DFT results

Ga2AlLaO6 in R3, no. 146
functional: MACE-MPA-0 (machine-learned potential)
remark: without LO-TO splitting
top optical phonon: 676 cm-1

Ta3Mg in Pm-3n
functional: PBEsol
remark: without LO-TO splitting
top optical phonon: 321 cm-1

cubic GaAs
functional: TPSS
remark: without LO-TO splitting
top optical phonon: 254 cm-1
experiment: highest zone-centre phonon 269 cm⁻¹ (far-infrared ellipsometry)

TiNbC2 in P4/mmm
functional: PBE
remark: without LO-TO splitting
top optical phonon: 594 cm-1

Cu2CdSiO4 in P-3m1
functional: SevenNet-0 (machine-learned potential)
remark: without LO-TO splitting
top optical phonon: 709 cm-1

Pd5Ca in P6/mmm, no. 191, ε_biax = +1.6% in the (0001) plane
functional: PBEsol
remark: without LO-TO splitting
top optical phonon: 261 cm-1

RhCo in P-6m2, -1.2% biaxial strain in the (10-10) plane
functional: PBEsol
remark: without LO-TO splitting
top optical phonon: 298 cm-1

HgCdSSe in R3m, no. 160
functional: PBEsol
remark: without LO-TO splitting
top optical phonon: 257 cm-1

Pb2CaSrO6 in P4/mmm, no. 123
functional: MACE-MPA-0 (machine-learned potential)
remark: without LO-TO splitting
top optical phonon: 700 cm-1

HfZrN2 in P4/mmm
functional: PET-OMat-S (machine-learned potential)
remark: without LO-TO splitting
top optical phonon: 486 cm-1

SnZnO3 in C2/m, no. 12
functional: MACE-MPA-0 (machine-learned potential)
remark: without LO-TO splitting
top optical phonon: 630 cm-1

LuTaO4 in P-4m2, at 15 GPa
functional: PBEsol
remark: without LO-TO splitting
top optical phonon: 719 cm-1

wurtzite AlAs in P63mc, +1.5% uniaxial strain along [1-100], other dimensions held
functional: CHGNet 0.3.0 (machine-learned potential)
remark: without LO-TO splitting
top optical phonon: 245 cm-1
experiment: unstrained AlAs (zinc blende, F-43m): highest zone-centre phonon 363 cm⁻¹ (Raman)

Co2PdMn in P4mm, no. 99
functional: PET-OMat-S (machine-learned potential)
remark: without LO-TO splitting
top optical phonon: 271 cm-1

NbRuC in P-62m
functional: PET-MAD-S 1.6 (machine-learned potential)
remark: without LO-TO splitting
top optical phonon: 440 cm-1

SnMgN2 in R3m, no. 160, ε_biax = +1% in the (11-20) plane
functional: PBEsol
remark: without LO-TO splitting
top optical phonon: 655 cm-1